## MoNbS4 [P-6m2]
PET-OMAD-S (machine-learned potential) results
remark: doubtful: it includes the strain energy of another functional's geometry
formation energy: -1.0 eV/atom

## LaYTi2O6 [Pm]
GGA-PBEsol results
remark: doubtful: it includes the strain energy of another functional's geometry
formation energy: -3.3 eV/atom

## α-cristobalite SiO2
SevenNet-l3i5+D3(BJ) (machine-learned potential) results
formation energy: -2.8 eV/atom
lab value: formation enthalpy = -3.142 eV/atom (α-cristobalite, 298 K)

## Ag9In2Sb [P2/m]
MACE-MPA-0 (machine-learned potential) results
formation energy: 0.0 eV/atom

## 2H-GaP
GGA-PBEsol results
formation energy: -0.4 eV/atom
lab value: GaP (F-43m): formation enthalpy = -24 kcal/mol (298 K)

## Pd2AuHg [Fm-3m]
PET-MAD-S 1.6 (machine-learned potential) results
formation energy: -0.2 eV/atom

## MgSn2Zn5Te8 [P3m1]
PET-MAD-S 1.6 (machine-learned potential) results
formation energy: -0.5 eV/atom

## cubic Laves phase YAl2
MACE-MPA-0 (machine-learned potential) results
formation energy: -0.5 eV/atom
lab value: formation enthalpy = -160.4 kJ/mol (Calvet calorimetry)

## Ba3Nb2CrO9 [P-3m1]
PBE+U results
formation energy: -3.1 eV/atom

## Zr3TaTe8 [P2/m]
GGA-PBE results
remark: doubtful: it includes the strain energy of another functional's geometry
formation energy: -0.8 eV/atom

## Al4C2Sn [R3m]
GGA-PBE results
formation energy: 0.1 eV/atom

## Al4TeSeS2 [P3m1], P3m1 atomic arrangement with 0% mixed pairs
PBE+D3 results
remark: doubtful: it includes the strain energy of another functional's geometry
formation energy: -0.7 eV/atom

## K2MnPI [Ima2], spins ferromagnetic
r²SCAN results
remark: doubtful: it includes the strain energy of another functional's geometry
formation energy: -0.9 eV/atom

## TaSbS5 [I4mm]
GGA-PBE results
formation energy: -0.2 eV/atom

## SnHf2SiO8 [Imm2]
GGA-PBE results
remark: doubtful: it includes the strain energy of another functional's geometry
formation energy: -2.6 eV/atom

## Si4C3Ge [Amm2]
GGA-PBEsol results
formation energy: 0.2 eV/atom

## Nb3W3C5 [Cm]
PW91 results
remark: doubtful: it includes the strain energy of another functional's geometry
formation energy: -0.3 eV/atom

## SrBiTe2F, sheet
LDA results
remark: doubtful: it includes the strain energy of another functional's geometry
formation energy: -1.6 eV/atom

## Fe2Co3Ni3 [P-4m2]
GGA-PBEsol results
formation energy: 0.0 eV/atom

## VMoN2 [P-3m1]
PET-OMAD-S (machine-learned potential) results
remark: doubtful: the cell's symmetry or starting geometry may have kept it from a lower structure
formation energy: -1.0 eV/atom

## BiSbS3 [C2/m]
r2SCAN+rVV10 results
remark: doubtful: it includes the strain energy of another functional's geometry
formation energy: -0.4 eV/atom

## Si8CGe7 [C2]
r²SCAN results
formation energy: 0.1 eV/atom

## YPtIn [P-62m]
GGA-PBEsol results
formation energy: -1.0 eV/atom

## Te8S [C2]
GGA-PBEsol results
formation energy: 0.0 eV/atom